Crystal	Symmetry	System	observed	Theory	Remark	Result
low cristobalite (SiO2)	-	-	volume = 14.11 Å³/atom (10 K, diffraction)	MACE-MPA-0+D3(BJ) (machine-learned potential)	-	volume 14 Å^3/atom
Zn4S2SeTe	#25	biaxial ε∥ = -1%, (010) plane	-	Stillinger-Weber (force field)	-	volume 23 Å^3/atom
CeFeRuP2	I-4m2	-	-	PET-OMat-S (machine-learned potential)	-	volume 15 Å^3/atom
FeCoNi2 intermetallic	#51	-	-	PBEsol	-	formation enthalpy -0.1 eV/atom
PbMgO2	P4/nmm	-	-	AM05	-	formation enthalpy -1.6 eV/atom
GeBiSbTe4	-	freestanding sheet	-	HSE06	-	computed bandgap energy 0.6 eV
W4Se5Te3	#156	-	-	PBE+D3(BJ)	-	formation enthalpy -0.4 eV/atom
isoferroplatinum (Pt3Fe)	-	-	-	MACE-MPA-0 (machine-learned potential)	not the ground state	K0 248 GPa